Computed values

| formula | space group | case | expt. | theory | remark | result |
|---|---|---|---|---|---|---|
| trigonal Se | - | Bi_{Se} defect, under +1.6% of biaxial strain in the (0001) plane, 1 in 27 | - | HSE | doubtful | cell spin magnetic moment 1 Bohr magnetons |
| TiMoN2 | No. 164 | neutral Vac_{Ti} defect, 36-atom cell | - | DFT-LDA | - | average nearest-neighbor outward relaxation at the defect site 0.067 angstrom; maximum atomic displacement in the host lattice 0.129 angstrom |
| Si7C | No. 215 | Li_{Si} defect (next to 1 C), 1 in 28 | - | r²SCAN | - | DOS within ~0.4 eV of EF 0.158 states/eV per atom |
| PtCuSn2 | No. 58 | - | - | MACE-MPA-0 (machine-learned potential) | without LO-TO splitting | highest optical phonon frequency at Γ 210 cm^-1 |
| SnBiSbTe4 | R3m | sheet, 1 layer | - | vdW-DF-cx | doubtful | ionization potential (IP) 5.05 eV |
| ScAlN2 (1 1 0) surface | No. 123 | 4.3 Å film | - | GGA-PBEsol | - | ionization potential (IP) 3.54 eV |
| PdSb2 | Pa-3 | (111) surface, 3.7 Å film | - | GGA-PBEsol | - | DOS within ~0.4 eV of EF 0.314 states/eV per atom |
| BP | P63/mmc | sheet, 3 layers | bulk BP (F-43m): band gap 2.1 eV (indirect) | HSE | - | computed bandgap energy 0.56 eV |
| HfZrN2I2 | No. 160 | 2D sheet, 2 layers | - | PBE+D3(BJ) | doubtful | ionization potential (IP) 4.92 eV |
| Zr2Au (1 0 0) surface | No. 139 | 6.6 Å film | - | GGA-PBE | - | DOS within ~0.2 eV of EF 1.240 states/eV per atom |
| TiWSi4 (1 1 0) surface | No. 22 | 8.2 Å film | - | PW91 | - | WF 4.34 eV |
| TiVO4 (1 0 0) surface | No. 65 | 6.4 Å film | - | GGA-PBEsol | doubtful | DOS within ~0.2 eV of EF 0.220 states/eV per atom; spin polarization near EF 94.02 % |
| BeCdSn2P4 (1 0 0) surface | No. 82 | 11.3 Å film | - | GGA-PBE | - | E_surf 0.68 J/m² |
| V5B2Si | No. 69 | Hf_{V} defect (3-fold site), 1 in 20 | - | optB88-vdW | - | DOS within ~0.4 eV of EF 0.504 states/eV per atom |
| Heusler CuAuZn2 | - | - | - | revPBE | doubtful: it includes the strain energy of another functional's geometry | ΔE_mix vs. Pm-3m CuZn and Pm-3m AuZn 8.747 meV per atom |
| alpha-SnSe | Pnma | sheet, 1 layer | SnSe (orthorhombic (GeS-type, Pnma)): ionisation energy 4.92 eV ((100) face, XPS secondary cut-off) | rVV10 | - | ionization potential (IP) 4.53 eV |
| In5P3Sb2 | No. 119 | - | - | r²SCAN | doubtful: the gap is so narrow that the bands may be inverted | me* 0.03 m_e |
| Ti5C2N3 | No. 12 | titanium-site vanadium (next to 4 C and 2 N), 1 in 15 | - | r²SCAN | - | DOS within ~0.4 eV of EF 0.328 states/eV per atom |
| Mg2Zn3O5 | No. 160 | F_{O} defect (site 4 of 5), 1 in 15 | - | GGA-PBE | - | ΔE_sub 0.03 eV |
| PbCl2-type CaF2 | - | - | CaF2 (Fm-3m): band gap 12.0 eV (298 K) | HSE06@PBE | - | computed widest band gap in the vicinity of the Fermi level 10.12 eV; computed E_LUMO − E_HOMO 10.12 eV |
| LiAlF4 (1 1 0) surface | No. 215 | 11.7 Å film | - | HSE06@PBE | - | computed smallest direct gap 8.912 eV |
| CaMnFeAs2 (1 0 0) surface | No. 119 | 3.8 Å film | - | GGA-PBEsol | - | mean distance to the closest neighbouring atom 2.442 angstrom |
| HfPtSe3Te | Pm | sheet, 1 layer | - | PBE+D3(BJ) | - | energy of cleavage 0.49 J/m² |
| HfMn5As4 | No. 8 | - | - | GGA-PBEsol | - | magnetic moment per atom 1.13 μB per atom |
| GeSiO4 (0 1 0) surface | No. 65 | 6.1 Å film | - | GGA-PBEsol | - | computed bandgap energy 2.50 eV |
| graphite (C) | No. 194 | 2D sheet, 5 layers | - | DFT-LDA | - | energy of cleavage 0.19 J/m² |
| Mg2CdHg2S5 | No. 119 | - | - | SevenNet-l3i5+D3(BJ) (machine-learned potential) | - | min. optical phonon freq. at Γ (imag. as negative) 22.85 cm^-1 |
| InAlN2 (1 0 0) surface | No. 33 | 8.6 Å film | Al0.5In0.5N (alloy, wurtzite, P63mc): optical gap 2.56 eV (film, sputtered on sapphire, degenerate n-type 10^20-10^21 cm-3, Burstein-Moss shifted) | HSE06@PBE | - | computed bandgap energy 2.01 eV |
| LiNbO3-type MgSiO3 (11-20) surface | - | 7.3 Å film | - | DFT-LDA | - | CBM depth below vacuum 3.61 eV |
| α-quartz BeF2 | P3121 | (0001) surface, 10.4 Å film | - | r²SCAN | - | ionization potential (IP) 10.16 eV |
| InGaAsSb | R3m | - | - | GGA-PBE | - | a 4.386 angstrom; c 21.68 angstrom; volumetric mass density 5.259 g/cm^3; mean distance to the closest neighbouring atom 2.655 angstrom; minimum atomic pair distance r_min 2.630 angstrom |
| Hg | - | slab cut parallel to the (001) plane, about 8 Å thick | - | r²SCAN | - | ionization potential (IP) 5.43 eV |